Simulation summary

Formula  Space group  System  Functional  Calculated VBM–CBM gap [eV]  observed
molybdenum sesquisulfide  P2_1/m  -  r²SCAN0  0.00  -
CsCeCdSe3  Cmcm  on the r2SCAN+rVV10 structure  HSE06  3.11  band gap = 2.4 eV (orthorhombic)
hexagonal cadmium selenide  -  -  AM05  0.61  band gap = 1.7 eV (300 K)
BaHgS2  Pmc2_1  -  PBE0  2.65  -
Fe3Al2Si4  Cmcm  -  revPBE  0.00  -
marcasite iron ditelluride  Pnnm  geometry optimized with r2SCAN  LAK  0.71  band gap = 0.92 eV (thermal gap)
xenotime YPO4  I41/amd  -  r²SCAN0  9.07  optical gap = 8.55 eV (powder, 7 K, exciton peak in VUV luminescence excitation spectrum)
Ba6SbB3S12  P2_1/c  at the r2SCAN+rVV10 geometry  G0W0@HSE06  4.15  -
delafossite silver indium oxide  R-3m  geometry optimized with r2SCAN  r²SCAN0  2.63  band gap = 2.05 eV (3-layer polytype, powder, diffuse reflectance)
Rb2Zn3(SeO3)4  P2_1/c  -  LDA  4.04  -
CdSc2S4  Fd-3m  on the r2SCAN structure  r²SCAN with its own U and V  2.09  optical gap = 2.3 eV (spinel, optical absorption)
CsCl-type thallium chloride  -  -  B3LYP  3.59  band gap = 3.2 eV (single crystal, luminescence excitation spectra)